Calculated properties

Crystal, Space group, Case, Method, Remark, Mean atomic volume [Å3/atom], expt.
hexagonal palladium bismuth telluride Pd2BiTe, "P-6m2, No. 187", +1.2% uniaxial strain along [1-100], PBEsol, -, 21.6, -
cubic tungsten nickel gallium sulfide W4NiGaS8, "F-43m, No. 216", -, r2SCAN, -, 17.3, -
monoclinic vanadium tungsten germanide VWGe4, "C2/m, No. 12", -1.6% biaxial strain in the (100) plane, r2SCAN, -, 14.4, -
monoclinic ordered In0.5Al0.5Te, "Cm, No. 8", -, PBEsol, -, 29.7, -
hexagonal V-Pt-Al compound VPtAl, "P63/mmc, No. 194", spins alternating (0001) planes, r2SCAN, doubtful: this method may have relaxed the cell to another structure than the given one, 14.6, -
tetragonal lanthanum selenide LaSe2, "P4/nmm, No. 129", -, r2SCAN, -, 25.9, -
monoclinic Cu4PbS4Se2Si, "Cm, No. 8", -2.4% biaxial strain in the (001) plane, r2SCAN, -, 19.8, -
scheelite-type CaMoO4, -, -, HSE06, -, 13.1, volume 12.98 Å³/atom (diffraction)
rhombohedral iridium oxide IrO3, "R-3c, No. 167", -, r2SCAN, -, 10.7, -
LuZr4TiGe4, P4/m, -, HSE06, -, 19.3, -
trigonal Pd-Au-Cu-Sn compound Pd2AuCuSn4, "P-3m1, No. 164", -, r2SCAN+SOC, -, 20.2, -
monoclinic Br3C2N, "P21/c, No. 14", at 1.5 GPa, rVV10, -, 21.0, -
Mg2TaN3, Cmce, -, r2SCAN, -, 12.6, -
CaMgHg2Zn3S7, Cm, at 1 GPa, HSE06, -, 23.0, -
SiH8, I-4m2, at 1 GPa, vdW-DF, -, 11.2, -
cubic lithium calcium germanide Li2CaGe, "Fm-3m, No. 225", -, vdW-DF-C09, -, 17.7, -